MS-PBEl gives Ni9InSn2 [P4/mmm, #123] (remark: doubtful) a V/N of 12.6 Å³ per atom. MACE-MPA-0 (machine-learned potential) gives Ta3WB3 [R3m, #160] (uniaxial strain ε = +1.5% along [0001]) a V/N of 12.9 Å³ per atom. r²SCAN gives MgHg5S2Te4 [P3m1, #156] (-1.2% (0001) biaxial strain) a V/N of 31.5 Å³ per atom. MACE-MPA-0 (machine-learned potential) predicts that Zr8NiPtGa2 [P422, #89] has a V/N of 20.1 Å³ per atom. PBEsol predicts that PdGeS [Pca21] (+0.75% biaxial strain in the (010) plane) has a V/N of 17.0 Å³ per atom. r²SCAN gives Pb2SeTe [P4/mmm, #123] a V/N of 32.3 Å³ per atom. r2SCAN+D4+SOC predicts that HgCu5 [P-62m] has a V/N of 12.8 Å³ per atom. rev-vdW-DF2 gives Mo4SSe3Te4 [Cm, #8] a V/N of 22.7 Å³ per atom. PBEsol predicts that ScTiO3 [Pmn21] has a V/N of 9.6 Å³ per atom. PBEsol predicts that Pb7STe6 [R-3m, #166] (at a pressure of 4 GPa) has a V/N of 29.9 Å³ per atom. HSE06 predicts that Ti5Ta [P-62m, #189] has a V/N of 17.4 Å³ per atom. rVV10 predicts that C9H5F3MoO3 [P1, #1] has a V/N of 11.7 Å³ per atom. In the lab, it shows a volume of 12.06 Å³/atom (123 K, diffraction). r²SCAN predicts that CdHgSTe [P3m1, #156] (+1% (11-20) biaxial strain) has a V/N of 30.7 Å³ per atom. optPBE-vdW gives Mn3FeV2Al2 [Fmmm] (remark: doubtful) a V/N of 12.1 Å³ per atom. r²SCAN gives Ca2ScPd4Ge3 [P-4m2] a V/N of 19.3 Å³ per atom. r²SCAN gives LuAlH6 [R-3m] (at 6 GPa) a V/N of 7.5 Å³ per atom.